Simulation summary

| crystal | symmetry | system | method | remark | result | experimental value |
|---|---|---|---|---|---|---|
| TlPS2Se2 | No. 5 | cell parameters taken from InPS2Se2 | r2SCAN | - | mean nearest-neighbour (NN) spacing 2.196 Å; mean bond length between the Tl site and its 4 nearest neighbours 2.646 Å | - |
| Y2Ir2Ga | No. 71 | - | HISS | - | theoretical band gap 0.00 eV | - |
| Ti3CoRh2 | P4/mmm | - | r2SCAN | doubtful | volume 14.3 Å^3/atom | - |
| Li2MgGeS2Se2 | C2 | - | PET-OMAD-S (machine-learned potential) | - | minimum optical phonon frequency ω_min at the Γ point (imaginary modes negative) 74.69 cm-1 | - |
| Ag2HgGeS3Te | No. 8 | +3% biaxial strain in (001), no Poisson relaxation | r2SCAN | - | minimum optical phonon frequency ω_min at the Γ point (imaginary modes negative) 17.76 cm-1 | - |
| Cs2NaInBr3Cl3 | No. 42 | - | r2SCAN | - | formation enthalpy -1.86 eV atom⁻¹ | - |
| In2GaTe2Se | P-3m1 | - | PBEsol | without LO-TO splitting | highest Γ-point phonon frequency 131 cm-1 | - |
| GeSiC3 | No. 166 | - | r2SCAN+rVV10 | - | volume 10.3 Å^3/atom | - |
| CaPd2Au4 | No. 139 | - | PET-MAD-S 1.6 (machine-learned potential) | - | volume 18.7 Å^3/atom | - |
| Ge3N4 | P31c | -1.2% uniaxial strain along [11-20] | MACE-MPA-0+D3(BJ) (machine-learned potential) | - | total energy per atom referenced to zero strain 1.133 meV/atom; uniaxial stress (+ tensile, − compressive) -2.367 GPa | - |
| AgAlS2 | R-3m | - | rev-vdW-DF2 | - | theoretical band gap 1.68 eV | AgAlS2 (I-42d): band gap = 3.19 eV (single crystal, 300 K, thermoreflectance) |
| YRuIrGa2 | No. 119 | - | PBEsol | - | formation enthalpy -0.55 eV atom⁻¹ | - |
| Rb3SeO4H | No. 215 | cell parameters taken from Cs3SeO4H | HSE06 | - | theoretical band gap 3.69 eV | - |
| Ca2AuGa | No. 225 | - | PBEsol+D3 | - | formation enthalpy -0.64 eV atom⁻¹ | - |
| Pt2Au3 | No. 166 | (0001) biaxial strain, ε = +2% | EAM (force field) | without LO-TO splitting | highest Γ-point phonon frequency 157 cm-1 | - |
| scheelite-type bismuth orthoarsenate | - | - | HSE06 | - | calculated density 7.628 g cm⁻³; mean nearest-neighbour (NN) spacing 1.816 Å; lattice parameter a 5.092 Å; c lattice constant 11.69 Å | density = 7.64 g/cm³ (tetrarooseveltite, scheelite type, from X-ray cell), a = 5.085, c = 11.69 Å (tetrarooseveltite, scheelite type) |
| AgBiF4 | No. 123 | - | r2SCAN | without LO-TO splitting | highest Γ-point phonon frequency 372 cm-1 | - |
| ordered Sn0.375Ge0.625 | No. 8 | (001) biaxial strain, ε = +3% | r2SCAN | without LO-TO splitting | highest Γ-point phonon frequency 248 cm-1 | - |
| Hf2GeS4Se2 | No. 8 | - | SevenNet-0+D3(BJ) (machine-learned potential) | - | minimum optical phonon frequency ω_min at the Γ point (imaginary modes negative) 52.81 cm-1 | - |
| B3N2As | No. 156 | - | PBEsol | - | room-temperature resistivity 16.6 uOhm cm | - |
| Ga3P2Sb | No. 8 | - | PET-OMAD-S (machine-learned potential) | - | formation enthalpy -0.25 eV atom⁻¹ | - |
| Ga2Al3P5 | Imm2 | - | PBEsol | - | volume 20.3 Å^3/atom | - |
| RbKO | No. 216 | - | LDA | - | minimum optical phonon frequency ω_min at the Γ point (imaginary modes negative) 138.4 cm-1 | - |
| Cd2HgMgSe4 | No. 25 | cell parameters taken from Cd2HgMgS4 | PBEsol | without LO-TO splitting | highest Γ-point phonon frequency 358 cm-1 | - |